DFT results

SevenNet-l3i5 (machine-learned potential) run on Ba2CdCaSe4 in P2/m (remark: without LO-TO splitting) finished: highest optical phonon frequency at Γ = 180 1/cm
PBEsol run on WPt3 in P6_3/mmc (remark: without LO-TO splitting) finished: highest optical phonon frequency at Γ = 195 1/cm
MACE-MPA-0 (machine-learned potential) run on LaGa3Al in I4mm (remark: without LO-TO splitting) finished: highest optical phonon frequency at Γ = 308 1/cm
PET-OMat-S (machine-learned potential) run on Ca2ZnGa in Fm-3m (remark: without LO-TO splitting) finished: highest optical phonon frequency at Γ = 184 1/cm
PBEsol run on NiCu2Sn4 in C2/m, uniaxial [001] strain of +1% (remark: without LO-TO splitting) finished: highest optical phonon frequency at Γ = 229 1/cm
PET-OMat-S (machine-learned potential) run on LaZnGa in P6_3/mmc (remark: without LO-TO splitting) finished: highest optical phonon frequency at Γ = 189 1/cm
r²SCAN+D3(BJ) run on Sr2SeH2 in I4/mmm (remark: without LO-TO splitting) finished: highest optical phonon frequency at Γ = 974 1/cm
PBEsol run on La2CdSi in Pmmm (remark: without LO-TO splitting) finished: highest optical phonon frequency at Γ = 252 1/cm
HSE06 run on A15 V3Si in Pm-3n, uniaxial [111] strain of +0.8% (remark: without LO-TO splitting) finished: highest optical phonon frequency at Γ = 351 1/cm
PBEsol run on MgIrZn in I4mm (remark: without LO-TO splitting) finished: highest optical phonon frequency at Γ = 313 1/cm
PET-MAD-S 1.6 (machine-learned potential) run on ZnSiN2 in P3m1 (remark: without LO-TO splitting) finished: highest optical phonon frequency at Γ = 1021 1/cm
r2SCAN run on TiNi4Cu in F-43m (remark: without LO-TO splitting) finished: highest optical phonon frequency at Γ = 447 1/cm
PET-OMat-S (machine-learned potential) run on Ir3In2Al in P4/mmm (remark: without LO-TO splitting) finished: highest optical phonon frequency at Γ = 344 1/cm
r2SCAN run on GaAl4N2As3 in R3m, +1.5% biaxial (0001) strain at constant perpendicular cell length (remark: without LO-TO splitting) finished: highest optical phonon frequency at Γ = 712 1/cm
WC run on Mg2ScSn in P4/mmm, (001) plane strained biaxially by +2.4% (remark: without LO-TO splitting) finished: highest optical phonon frequency at Γ = 268 1/cm
PBEsol run on BaCaZnBi2 in Cmc2_1 (remark: without LO-TO splitting) finished: highest optical phonon frequency at Γ = 215 1/cm
PBEsol run on MgZrTa in Cmme (remark: without LO-TO splitting) finished: highest optical phonon frequency at Γ = 243 1/cm
r²SCAN+D3(BJ)-ATM run on RbClF6 in R-3m (remark: without LO-TO splitting) finished: highest optical phonon frequency at Γ = 584 1/cm
PET-OMAD-S (machine-learned potential) run on WTa2Pt in P4/mmm (remark: without LO-TO splitting) finished: highest optical phonon frequency at Γ = 184 1/cm
MACE-MPA-0 (machine-learned potential) run on SnSiGe2 in Pmc2_1 (remark: without LO-TO splitting) finished: highest optical phonon frequency at Γ = 301 1/cm
PET-OMAD-S (machine-learned potential) run on scheelite-type CaMoO4 in I4_1/a, ε = +3% along [110], all other strain components zero (remark: without LO-TO splitting) finished: highest optical phonon frequency at Γ = 856 1/cm [expt.: unstrained CaMoO4 (I41/a): highest zone-centre phonon = 877 cm⁻¹ (Raman spectroscopy)]
SevenNet-l3i5 (machine-learned potential) run on NbPtAl2 in P4/mmm, uniaxial [001] strain of +1.5% (remark: without LO-TO splitting) finished: highest optical phonon frequency at Γ = 361 1/cm
PET-OMAD-S (machine-learned potential) run on NaInS2 in I-42d (remark: without LO-TO splitting) finished: highest optical phonon frequency at Γ = 327 1/cm [expt.: NaInS2 (rhombohedral layered, R-3m): highest zone-centre phonon = 293 cm⁻¹ (film, 300 K, Raman)]
PBEsol run on In2Ga5P6Sb in R3m, at the lattice parameters of In2Ga5As6Sb (remark: without LO-TO splitting) finished: highest optical phonon frequency at Γ = 328 1/cm
HSE06 run on Ag2TeI4 in I4/m (remark: without LO-TO splitting) finished: highest optical phonon frequency at Γ = 131 1/cm
r²SCAN+rVV10 run on RuBr3 in C2/m (remark: without LO-TO splitting) finished: highest optical phonon frequency at Γ = 242 1/cm
r2SCAN run on Hf2VAu in P4/mmm (remark: without LO-TO splitting) finished: highest optical phonon frequency at Γ = 238 1/cm
MACE-MPA-0 (machine-learned potential) run on Ge6SiC in R3m, uniaxial [0001] strain of +1% (remark: without LO-TO splitting) finished: highest optical phonon frequency at Γ = 532 1/cm
rVV10 run on SnBi4S7 in P-3m1, +1.2% uniaxial strain along [11-20] (remark: without LO-TO splitting) finished: highest optical phonon frequency at Γ = 246 1/cm
r2SCAN run on Cu3NiAl8 in Pm-3m, at the lattice parameters of NiPt3Al8 (remark: without LO-TO splitting) finished: highest optical phonon frequency at Γ = 295 1/cm
MACE-MPA-0 (machine-learned potential) run on Y3PtZn2 in P4/mmm (remark: without LO-TO splitting) finished: highest optical phonon frequency at Γ = 142 1/cm
PBEsol run on Li2CrO2 in P-3m1 (remark: not the ground state; without LO-TO splitting) finished: highest optical phonon frequency at Γ = 670 1/cm